Computed values

[vdW-DF-cx] 2H-stannic sulfide: shear modulus (isotropic average) = 21.9 GPa, aggregate Young's modulus = 54.0 GPa, polycrystalline Poisson's ratio ν = 0.231, elastic stiffness c11 = 125 GPa, elastic stiffness c12 = 32.5 GPa, elastic stiffness c13 = 12.3 GPa
[revPBE+D3] YGG (space group Ia-3d): shear modulus (isotropic average) = 81.5 GPa, aggregate Young's modulus = 209 GPa, polycrystalline Poisson's ratio ν = 0.281, elastic stiffness c11 = 260 GPa, elastic stiffness c12 = 108 GPa, elastic stiffness c13 = 108 GPa [observed: shear modulus = 92 GPa (garnet, single crystal, average from measured elastic constants, Brillouin scattering), Young's modulus = 235 GPa (garnet, single crystal, average from measured elastic constants, Brillouin scattering), Poisson's ratio = 0.28 (garnet, single crystal, average from measured elastic constants, Brillouin scattering), C11 = 290.3 GPa (ultrasonic velocities), C12 = 117 GPa (garnet)]
[HSE] KAl3(SO4)2(OH)6 (space group R-3m): shear modulus (isotropic average) = 46.7 GPa, aggregate Young's modulus = 109 GPa, polycrystalline Poisson's ratio ν = 0.172, elastic stiffness c11 = 179 GPa, elastic stiffness c12 = 44.2 GPa, elastic stiffness c13 = 19.0 GPa
[optB86b-vdW] scheelite-type barium molybdate(VI): shear modulus (isotropic average) = 25.7 GPa, aggregate Young's modulus = 67.9 GPa, polycrystalline Poisson's ratio ν = 0.322, elastic stiffness c11 = 97.3 GPa, elastic stiffness c12 = 56.9 GPa, elastic stiffness c13 = 45.3 GPa
[HSEsol] cubic nickel(II) chromite: shear modulus (isotropic average) = 67.4 GPa, aggregate Young's modulus = 182 GPa, polycrystalline Poisson's ratio ν = 0.351
[r²SCAN+D4] half-Heusler HfNiSn (space group F-43m): shear modulus (isotropic average) = 87.8 GPa, aggregate Young's modulus = 218 GPa, polycrystalline Poisson's ratio ν = 0.241, elastic stiffness c11 = 270 GPa, elastic stiffness c12 = 76.0 GPa, elastic stiffness c13 = 76.0 GPa [observed: shear modulus = 65.9 GPa (half-Heusler, isotropic polycrystal, printed as c44, RUS), Young's modulus = 161.1 GPa (half-Heusler, polycrystal, hot-pressed, RUS), Poisson's ratio = 0.223 (half-Heusler, polycrystal, hot-pressed)]
[r²SCAN+rVV10] 2H-zinc monosulfide: shear modulus (isotropic average) = 34.8 GPa, aggregate Young's modulus = 91.3 GPa, polycrystalline Poisson's ratio ν = 0.312, elastic stiffness c11 = 130 GPa, elastic stiffness c12 = 62.0 GPa, elastic stiffness c13 = 47.6 GPa [observed: shear modulus = 33.3 GPa (single crystal), Young's modulus = 87.3 GPa (single crystal), Poisson's ratio = 0.31 (single crystal), C11 = 122 GPa (single crystal, ultrasonic), C12 = 59 GPa (single crystal, ultrasonic), C13 = 45 GPa (wurtzite (2H), single crystal, 298 K)]
[r²SCANh] europium orthophosphate (space group P21/c): shear modulus (isotropic average) = 63.5 GPa, aggregate Young's modulus = 164 GPa, polycrystalline Poisson's ratio ν = 0.287, elastic stiffness c11 = 261 GPa, elastic stiffness c12 = 72.7 GPa, elastic stiffness c13 = 80.8 GPa [observed: shear modulus = 62 GPa (polycrystal), Young's modulus = 158 GPa (monazite)]
[revPBE+D3] orthorhombic diantimony trisulfide: shear modulus (isotropic average) = 24.4 GPa, aggregate Young's modulus = 60.9 GPa, polycrystalline Poisson's ratio ν = 0.247, elastic stiffness c11 = 58.4 GPa, elastic stiffness c12 = 21.8 GPa, elastic stiffness c13 = 17.3 GPa
[LAK] cubic rubidium tetrahydridoborate (space group F-43m): shear modulus (isotropic average) = 9.60 GPa, aggregate Young's modulus = 24.3 GPa, polycrystalline Poisson's ratio ν = 0.267, elastic stiffness c11 = 42.3 GPa, elastic stiffness c12 = 5.0 GPa, elastic stiffness c13 = 5.0 GPa
[GGA-PBE] orthorhombic CuFe2S3: shear modulus (isotropic average) = 22.9 GPa, aggregate Young's modulus = 61.5 GPa, polycrystalline Poisson's ratio ν = 0.341, elastic stiffness c11 = 109 GPa, elastic stiffness c12 = 48.4 GPa, elastic stiffness c13 = 44.6 GPa
[vdW-DF2] AlB2-type MgB2 (space group P6/mmm): shear modulus (isotropic average) = 107 GPa, aggregate Young's modulus = 256 GPa, polycrystalline Poisson's ratio ν = 0.197, elastic stiffness c11 = 408 GPa, elastic stiffness c12 = 53.9 GPa, elastic stiffness c13 = 28.4 GPa [observed: shear modulus = 115.6 GPa (polycrystal, 295 K, resonant ultrasound spectroscopy), Young's modulus = 385 GPa (single crystal, 60 mN load, inclusion grains in sintered sample, nanoindentation), Poisson's ratio = 0.181 (ceramic, resonant ultrasound spectroscopy)]
[AM05] alpha-cobalt metal (space group P63/mmc): shear modulus (isotropic average) = 125 GPa, aggregate Young's modulus = 320 GPa, polycrystalline Poisson's ratio ν = 0.282, elastic stiffness c11 = 420 GPa, elastic stiffness c12 = 190 GPa, elastic stiffness c13 = 127 GPa [observed: shear modulus = 79 GPa, Young's modulus = 203 GPa (polycrystal, 298 K), Poisson's ratio = 0.31 (polycrystal, 295 K), C11 = 307.1 GPa (hcp, single crystal, 298 K, adiabatic), C12 = 165 GPa (single crystal, 300 K), C13 = 102.7 GPa (single crystal, 300 K)]
[r²SCAN+D4] NaVSi2O6 (space group C2/c): shear modulus (isotropic average) = 75.6 GPa, aggregate Young's modulus = 189 GPa, polycrystalline Poisson's ratio ν = 0.251, elastic stiffness c11 = 234 GPa, elastic stiffness c12 = 94.1 GPa, elastic stiffness c13 = 56.3 GPa
[GGA-PBEsol] fluorite uranous oxide: shear modulus (isotropic average) = 97.3 GPa, aggregate Young's modulus = 255 GPa, polycrystalline Poisson's ratio ν = 0.308, elastic stiffness c11 = 398 GPa, elastic stiffness c12 = 133 GPa, elastic stiffness c13 = 133 GPa [observed: shear modulus = 85 GPa, Young's modulus = 230 GPa (cubic, polycrystal, 293 K), Poisson's ratio = 0.302 (fluorite, 298 K, sample density 10.37 g/cm3), C11 = 396 GPa (fluorite, single crystal), C12 = 121 GPa (cubic, single crystal, 298 K)]
[LDA] MgFe2O4 (space group Imma): shear modulus (isotropic average) = 72.9 GPa, aggregate Young's modulus = 192 GPa, polycrystalline Poisson's ratio ν = 0.317 [observed: MgFe2O4 (alloy, Fd-3m): shear modulus = 80.1 GPa (ultrasonics at 300 MPa)]
[r²SCAN+D3] chromium aluminium carbide MAX phase (space group P63/mmc): shear modulus (isotropic average) = 139 GPa, aggregate Young's modulus = 329 GPa, polycrystalline Poisson's ratio ν = 0.182, elastic stiffness c11 = 358 GPa, elastic stiffness c12 = 66.1 GPa, elastic stiffness c13 = 86.6 GPa [observed: shear modulus = 116 GPa (sample of density 5.1 g/cm3), Young's modulus = 288 GPa (sample of density 5.1 g/cm3), Poisson's ratio = 0.2]
[HSE06+D3] paraelectric antimony sulphoiodide (space group Pnma): shear modulus (isotropic average) = 16.4 GPa, aggregate Young's modulus = 40.5 GPa, polycrystalline Poisson's ratio ν = 0.237, elastic stiffness c11 = 41.8 GPa, elastic stiffness c12 = 13.7 GPa, elastic stiffness c13 = 9.8 GPa
[LDA] gadolinium hexaboride (space group Pm-3m): shear modulus (isotropic average) = 103 GPa, aggregate Young's modulus = 260 GPa, polycrystalline Poisson's ratio ν = 0.263, elastic stiffness c11 = 501 GPa, elastic stiffness c12 = 23.9 GPa, elastic stiffness c13 = 23.9 GPa [observed: Young's modulus = 209 GPa (polycrystal, 96.7% dense), C11 = 467 GPa (single crystal, 200 K, ultrasonic), C12 = 51 GPa (single crystal, 200 K, ultrasonic)]
[revPBE+D3] spinel ZnFe2O4 (space group Fd-3m): shear modulus (isotropic average) = 56.8 GPa, aggregate Young's modulus = 152 GPa, polycrystalline Poisson's ratio ν = 0.339, elastic stiffness c11 = 206 GPa, elastic stiffness c12 = 132 GPa, elastic stiffness c13 = 132 GPa [observed: shear modulus = 62.5 GPa (single crystal, Hill average of ultrasonic elastic constants of Watanabe et al.), C11 = 233.8 GPa (single crystal, 0 K, ultrasound velocity), C12 = 148.4 GPa (ultrasonic phase comparison)]
[GGA-PBEsol] rock-salt ZrC (space group Fm-3m): shear modulus (isotropic average) = 171 GPa, aggregate Young's modulus = 413 GPa, polycrystalline Poisson's ratio ν = 0.210, elastic stiffness c11 = 499 GPa, elastic stiffness c12 = 106 GPa, elastic stiffness c13 = 106 GPa [observed: shear modulus = 162 GPa, Young's modulus = 390 GPa (293 K), Poisson's ratio = 0.19 (298 K), C11 = 472 GPa (single crystal, 298 K, carbon-deficient, ZrC0.89 to ZrC0.94), C12 = 98.7 GPa (cubic, single crystal, 298 K)]
[r²SCAN] iron(II) metasilicate (space group Pbca): shear modulus (isotropic average) = 52.7 GPa, aggregate Young's modulus = 132 GPa, polycrystalline Poisson's ratio ν = 0.251, elastic stiffness c11 = 150 GPa, elastic stiffness c12 = 60.0 GPa, elastic stiffness c13 = 32.4 GPa [observed: shear modulus = 52 GPa (295 K, Voigt-Reuss-Hill average of measured elastic constants), Poisson's ratio = 0.28 (295 K, Voigt-Reuss-Hill average of measured elastic constants)]
[vdW-DF3-opt2] hexagonal close-packed rhenium: shear modulus (isotropic average) = 180 GPa, aggregate Young's modulus = 466 GPa, polycrystalline Poisson's ratio ν = 0.295, elastic stiffness c11 = 632 GPa, elastic stiffness c12 = 277 GPa, elastic stiffness c13 = 226 GPa [observed: shear modulus = 179 GPa (hcp, 298 K), Young's modulus = 470 GPa (soft), Poisson's ratio = 0.26 (hexagonal, polycrystal, derived from measured elastic moduli), C11 = 618.2 GPa (hexagonal, single crystal, 298 K), C12 = 277 GPa (hexagonal, single crystal, 293 K, ultrasonic), C13 = 195.9 GPa (hexagonal, single crystal, 293 K, ultrasonic)]
[PBE0] alpha-NbO2 (space group I41/a): shear modulus (isotropic average) = 101 GPa, aggregate Young's modulus = 265 GPa, polycrystalline Poisson's ratio ν = 0.318, elastic stiffness c11 = 435 GPa, elastic stiffness c12 = 104 GPa, elastic stiffness c13 = 176 GPa [observed: shear modulus = 97.19 GPa (tetragonal, 296 K, Hill average from single-crystal constants, ultrasonic pulse), Poisson's ratio = 0.319 (tetragonal, 296 K, Hill average from single-crystal constants, ultrasonic pulse), C11 = 433 GPa (295 K, ultrasonic velocities), C12 = 93 GPa (single crystal, 293 K), C13 = 171 GPa (low-temperature phase (distorted rutile), at low temperature)]
[HSEsol] Cr (space group Im-3m): shear modulus (isotropic average) = 117 GPa, aggregate Young's modulus = 259 GPa, polycrystalline Poisson's ratio ν = 0.107, elastic stiffness c11 = 274 GPa, elastic stiffness c12 = 27.7 GPa, elastic stiffness c13 = 27.7 GPa [observed: shear modulus = 115.3 GPa (bcc), Young's modulus = 290 GPa (bcc, 293 K), Poisson's ratio = 0.21 (bcc), C11 = 350 GPa (single crystal, 293 K), C12 = 67.8 GPa (bcc, single crystal, 298 K)]
[r²SCAN0] rutile-type cobaltous fluoride: shear modulus (isotropic average) = 32.3 GPa, aggregate Young's modulus = 89.0 GPa, polycrystalline Poisson's ratio ν = 0.377, elastic stiffness c11 = 128 GPa, elastic stiffness c12 = 119 GPa, elastic stiffness c13 = 97.0 GPa [observed: shear modulus = 37.71 GPa (rutile, 298 K, Hill average from single-crystal elastic constants, ultrasonic pulse), Poisson's ratio = 0.347 (rutile, 298 K, Hill average from single-crystal elastic constants, ultrasonic pulse)]
[rev-vdW-DF2] xenotime holmium(III) phosphate: shear modulus (isotropic average) = 66.6 GPa, aggregate Young's modulus = 174 GPa, polycrystalline Poisson's ratio ν = 0.309, elastic stiffness c11 = 288 GPa, elastic stiffness c12 = 30.8 GPa, elastic stiffness c13 = 99.5 GPa [observed: Young's modulus = 170 GPa (polycrystal, 98% dense), Poisson's ratio = 0.299 (polycrystal, 98% dense)]
[HSE] wulfenite (lead molybdenum oxide): shear modulus (isotropic average) = 23.4 GPa, aggregate Young's modulus = 63.2 GPa, polycrystalline Poisson's ratio ν = 0.350, elastic stiffness c11 = 104 GPa, elastic stiffness c12 = 65.3 GPa, elastic stiffness c13 = 50.9 GPa [observed: shear modulus = 24.5 GPa (wulfenite, single crystal, 298 K, isotropic average), Young's modulus = 66 GPa, Poisson's ratio = 0.35, C11 = 109 GPa (wulfenite, 298 K), C12 = 68 GPa (ultrasound velocities), C13 = 52.8 GPa (experiment of Coquin 1971)]
[PBE+D3] sillenite Bi12TiO20: shear modulus (isotropic average) = 32.7 GPa, aggregate Young's modulus = 82.8 GPa, polycrystalline Poisson's ratio ν = 0.265, elastic stiffness c11 = 122 GPa, elastic stiffness c12 = 27.0 GPa, elastic stiffness c13 = 27.0 GPa [observed: C11 = 112 GPa (295 K, piezoelectric resonance), C12 = 26 GPa (295 K, piezoelectric resonance)]
[SCAN] face-centered cubic elemental lead: shear modulus (isotropic average) = 11.3 GPa, aggregate Young's modulus = 31.4 GPa, polycrystalline Poisson's ratio ν = 0.385, elastic stiffness c11 = 53.0 GPa, elastic stiffness c12 = 42.0 GPa, elastic stiffness c13 = 42.0 GPa [observed: shear modulus = 5.4 GPa (approximate), Young's modulus = 16 GPa, Poisson's ratio = 0.431, C11 = 48.5 GPa (single crystal), C12 = 42.31 GPa (fcc, single crystal, 296 K)]
[BEEF-vdW] grossular garnet Ca3Al2Si3O12: shear modulus (isotropic average) = 97.6 GPa, aggregate Young's modulus = 241 GPa, polycrystalline Poisson's ratio ν = 0.234, elastic stiffness c11 = 287 GPa, elastic stiffness c12 = 82.5 GPa, elastic stiffness c13 = 82.5 GPa [observed: shear modulus = 107.4 GPa (cubic garnet, ceramic, ultrasonic interferometry), Poisson's ratio = 0.237 (grossular garnet, 300 K, isotropic average from elastic moduli), C11 = 322 GPa (295 K, Brillouin scattering), C12 = 92.2 GPa (grossular garnet, single crystal, 300 K)]
[LDA] spinel cadmium selenochromite: shear modulus (isotropic average) = 26.9 GPa, aggregate Young's modulus = 72.7 GPa, polycrystalline Poisson's ratio ν = 0.354, elastic stiffness c11 = 108 GPa, elastic stiffness c12 = 70.8 GPa, elastic stiffness c13 = 70.8 GPa